First-principles data

In experiments on MgGeN2 (Pna21), the band gap is 4.28 eV (film, optical transmittance). With WC, we obtain for MgGeN2 [No. 160] (+0.8% (0001) biaxial strain) a calculated bandgap energy of 0.00 eV. Calculations on W3MoS2Te6 [No. 6] (under 1 GPa) with PBE+D3(BJ) yield a calculated bandgap energy of 0.00 eV. In experiments on unstrained HfS2 (P-3m1), the band gap is 2.0 eV (indirect). With HSE06@PBE, we obtain for CdI2-type HfS2 (+0.8% (0001) biaxial strain) a calculated bandgap energy of 1.81 eV. When unstrained Ag2O (Pn-3m) is measured, the band gap is 1.4 eV. Calculations on hexagonal Ag2O [P-3m1] (-1% uniaxial strain along [11-20]) with PBE yield a calculated bandgap energy of 0.00 eV. With LAK, we obtain for RhAl3 [No. 166] a calculated bandgap energy of 0.00 eV. In the lab, SrBrI (Pnma) shows an optical gap of 5.7 eV (78 K). With PBE0@PBE, we obtain for SrBrI [P3m1] a calculated bandgap energy of 5.82 eV. Calculations on HfZrTi2S8 [No. 10] with HSEsol yield a calculated bandgap energy of 1.03 eV. With PBE+SOC, we obtain for Cd4SeS3 [Pm-3m] a calculated bandgap energy of 0.00 eV.